Computed values

Pt4Ni3 (No. 146), opposite spins on successive (0001) layers / GGA-PBEsol / density of states within about 0.4 eV of the Fermi level 1.830 states/eV per atom / largest spin moment on one atom 0.194 μB / energy relative to the ferromagnetic start 31.57 meV per Ni atom
Pd3In (No. 221), ε_biax = +3.6% in the (110) plane / rSCAN / volume 17 Å³/atom
C4H4Cl2HgN2O (P21/c) / r2SCAN+D3(BJ) / volume 13 Å³/atom; vs observed: volume 13.60 Å³/atom (295 K, diffraction)
CoPt2Ni5 (No. 139), under uniaxial strain of +1.5% in the [001] direction / EAM (force field) / energy relative to the unstrained cell 0.549 meV/atom / uniaxial stress, positive in tension 1.042 GPa
Ru2RhAl3 (P4/mmm) / r²SCAN / volume 13 Å³/atom
Ag3Pd3InSb (Imm2), +1.2% biaxial strain in the (010) plane / vdW-DF3-opt2 / density of states within about 0.2 eV of the Fermi level 0.380 states/eV per atom
Cd4SnS4Te (No. 160) / rev-vdW-DF2 / formation energy -0.5 eV/atom
C20H16Br2 (No. 2), 3 GPa / vdW-DF3-opt1 / theoretical band gap 3.0 eV